Calculated properties

formula; space group; case; method; result; experiment
ordered Mg0.5Zn0.5La2O4; Cmmm; -; DFT-PBEsol; mean distance from Zn to its 4 nearest neighbours 1.955 Å; -
ordered Al0.5Ga1.5NP; P3m1; -; PET-OMAD-S (machine-learned potential); bulk modulus 109 GPa; -
MgHfRe2Fe2; Pm; -; DFT-PBEsol; "lattice constant a 4.983 Å; lattice constant b 8.214 Å; lattice constant c 4.984 Å; density 12.87 g/cm³; mean distance to the nearest neighbour 2.597 Å; β of the conventional cell 119.7 °"; -
SnSi2Ge; Fmm2; -; DFT-PBE; formation energy 0.20 eV/atom; -
TiHfCN; P4/mmm; (110)-oriented surface, 6.7 Å film; DFT-PBE; density of states within about 0.2 eV of the Fermi level 0.320 states/eV per atom; -
half-Heusler LiZnN; -; (110)-oriented surface, 7.0 Å film; HSE06@PBE; electron affinity 2.33 eV; -
ZB InP; -; -; PBE+D4; "shear modulus (Hill average) 31.27 GPa; Young's modulus (Hill average) 80.93 GPa; elastic constant C11 91.88 GPa; elastic constant C12 52.37 GPa; elastic constant C44 42.53 GPa; Poisson's ratio (Hill average) 0.294"; shear modulus 34.3 GPa (isotropic average of measured elastic constants), Young's modulus 89 GPa, C11 101.1 GPa, C12 57.6 GPa (single crystal, 298 K), C44 46 GPa, Poisson's ratio 0.36
TaWO4; P-6m2; substitutional vanadium on the tantalum site, 1 in 4; optB88-vdW; "density of states within about 0.4 eV of the Fermi level 0.210 states/eV per atom; spin polarisation near the Fermi level -24.85 %; net spin moment of the cell 2.417 μB; largest spin moment on one atom 1.373 μB"; -
AgCuI2; P21/m; sheet, 1 layer; revPBE+D3; electron affinity 2.82 eV; -
Co2NiSi6; I4/mmm; -; DFT-PBE; volume 12.9 Å³/atom; -
LaNiBN; P4/nmm; (100)-oriented surface, 7.5 Å film; DFT (r2SCAN); density of states within about 0.2 eV of the Fermi level 0.493 states/eV per atom; -
Hf2CN; R-3m; -; PET-OMat-S (machine-learned potential); volume 12.1 Å³/atom; -
LiHg3; P63/mmc; (0001) surface, 9.4 Å film; DFT (LDA); "mean distance to the nearest neighbour 2.929 Å; distance between the film's outermost nuclei 7.132 Å; shortest distance between two atoms 2.900 Å"; -
TiTaNbC3; I4mm; -; DFT-PBE; "lattice constant a 3.140 Å; lattice constant c 13.29 Å; density 9.068 g/cm³; mean distance to the nearest neighbour 2.180 Å; shortest distance between two atoms 2.171 Å"; -
ordered TlGaTe0.5Se1.5; Fmm2; -; DFT-PBEsol; volume 26.5 Å³/atom; -
Ba3Al2Si2; Immm; (100) surface, 4.3 Å film; DFT-PBEsol; work function 2.50 eV; -
Cu2O; Pn-3m; (111) surface, 4.9 Å film; DFT-PBEsol; "mean distance to the nearest neighbour 1.819 Å; distance between the film's outermost nuclei 3.896 Å; shortest distance between two atoms 1.798 Å"; -
PdNiSi; P-62m; (10-10) surface, 5.3 Å film; DFT-PBEsol; density of states within about 0.2 eV of the Fermi level 0.423 states/eV per atom; -
MgGeO3 ilmenite; -; (11-20)-oriented surface, 7.4 Å film; DFT-PBEsol; "mean distance to the nearest neighbour 1.878 Å; distance between the film's outermost nuclei 6.692 Å; shortest distance between two atoms 1.790 Å"; -
Ta2O5; Pbam; substitutional zirconium on the tantalum site, 1 in 8; PBEsol+U; "net spin moment of the cell 1.004 μB; largest spin moment on one atom 0.124 μB"; -
ZrP2; Pnma; -; DFT-PBE; volume 16.8 Å³/atom; volume 16.69 Å³/atom (diffraction)
LaLuAl2O6; I-42m; -; SevenNet-l3i5 (machine-learned potential); highest zone-centre vibration of the computed cell 725.8 cm⁻¹; -
HfZrSe4; C2/m; sheet, 2 layers; WC; ionization potential 5.48 eV; -
beta-NaFeO2-type MgSiN2; -; (100)-oriented surface, 7.9 Å film; DFT-PBEsol; "mean distance to the nearest neighbour 1.766 Å; distance between the film's outermost nuclei 6.353 Å; shortest distance between two atoms 1.647 Å"; -